Calculated properties

Calculations on hexagonal TiMoN2 in No. 187 (in the HfMoN2 lattice) with WC yield a density of states within about 0.2 eV of the Fermi level of 0.502 states/eV per atom and a mean Fermi velocity of 3.867 10⁵ m/s.
With DFT (PBEsol), we obtain for monoclinic WMo2GeSi5 in No. 8 (uniaxial [010] strain of -3.6%, laterally clamped) a density of states within about 0.2 eV of the Fermi level of 0.097 states/eV per atom, an energy relative to the unstrained cell of 27.96 meV/atom and a uniaxial stress, positive in tension of -19.03 GPa.
Calculations on cubic Mg7Hf in No. 225 with DFT (PBEsol) yield a density of states within about 0.2 eV of the Fermi level of 0.898 states/eV per atom.
With revPBE, we obtain for monoclinic Pt2AgCu3 in No. 6 a density of states within about 0.2 eV of the Fermi level of 0.360 states/eV per atom.
With r2SCAN+rVV10, we obtain for trigonal W2MoCrN4 in No. 164 (uniaxially strained by -2% along [0001]) (remark: doubtful: the average over energy may be far from the value at the Fermi level itself, and can even change the other way) a density of states within about 0.2 eV of the Fermi level of 0.429 states/eV per atom.
Calculations on orthorhombic ZrMoGeSi3 in No. 38 with DFT-LDA yield a density of states within about 0.2 eV of the Fermi level of 0.403 states/eV per atom.
Calculations on tetragonal Hf2AgIn in No. 99 with DFT-LDA yield a density of states within about 0.2 eV of the Fermi level of 0.661 states/eV per atom and a mean Fermi velocity of 3.592 10⁵ m/s.
With DFT (PBE), we obtain for trigonal ordered W0.5Mo0.5N in No. 156 (uniaxially strained by +1.2% along [11-20]) a density of states within about 0.2 eV of the Fermi level of 0.356 states/eV per atom, an energy relative to the unstrained cell of 2.423 meV/atom and a uniaxial stress, positive in tension of 6.095 GPa.
As measured, unstrained Ni0.5Pt0.5 (alloy, Fm-3m) has an ordered moment of 0.28 μB (for Ni, magnetic diffuse neutron scattering). Calculations on tetragonal PtNi in No. 129 (in the RuNi lattice) with DFT (PBEsol) yield a density of states within about 0.2 eV of the Fermi level of 1.545 states/eV per atom, a mean Fermi velocity of 2.798 10⁵ m/s, a spin polarisation near the Fermi level of -45.11 % and a largest spin moment on one atom of 0.657 μB.
Calculations on cubic FeCoNi2 in No. 216 with DFT (PBE) yield a density of states within about 0.2 eV of the Fermi level of 1.131 states/eV per atom, a mean Fermi velocity of 2.202 10⁵ m/s, a spin polarisation near the Fermi level of -70.63 % and a largest spin moment on one atom of 2.715 μB.
With LAK, we obtain for InAlCO in P3m1 (+2.4% biaxial strain in the (0001) plane, other dimensions held) (remark: doubtful: the average over energy may be far from the value at the Fermi level itself, and can even change the other way) a density of states within about 0.2 eV of the Fermi level of 0.086 states/eV per atom.
With DFT (PBE), we obtain for tetragonal Fe2Pt3Pd3 in No. 99 (biaxial ε∥ = -1.5%, (001) plane) a density of states within about 0.2 eV of the Fermi level of 1.026 states/eV per atom, a spin polarisation near the Fermi level of -40.31 %, a largest spin moment on one atom of 3.269 μB, an energy relative to the unstrained cell of 5.136 meV/atom and a mean in-plane stress, positive in tension of -3.778 GPa.